According to PBE+U, Li₄In₃CoO₈ (space group C2/m) has a lattice constant a of 10.78 Å, a lattice constant b of 6.389 Å, a lattice constant c of 5.169 Å and a β of the conventional cell of 104.7 °.
At the GFN1-xTB (tight binding) level, Ge₂Sn₉C (space group P3m1) (remark: without LO-TO splitting) shows a highest zone-center phonon of 544 cm-1.
According to SevenNet-0 (machine-learned potential), Pb₂LaTaO₆ (space group Pmm2) has a formation energy of -2.30 eV/atom.
At the PET-OMAD-S (machine-learned potential) level, Co₂Al₅ (space group C2/m) (+1.6% biaxial strain in the (100) plane) shows a volume of 13.6 Å³/atom. In the lab, unstrained Co2Al5 (P63/mmc) shows a volume of 13.67 Å³/atom (diffraction).
According to rev-vdW-DF2, TiTaSiGe (space group Pmmm) (-2% biaxial strain in the (001) plane) has a volume of 15.6 Å³/atom.
According to DFT (LDA), Pb4Se3Te (space group P4mm) has a formation energy of -0.46 eV/atom.
According to PBE+D3, mercury(II) telluride (space group P6₃/mmc) (remark: doubtful: it includes the strain energy of another functional's geometry) has an energy relative to the P3121 structure of 165.8 meV/atom.
According to DFT-PBEsol, KCuH3 (space group I4/mcm) (+3% biaxial strain in the (001) plane) has a volume of 11.6 Å³/atom.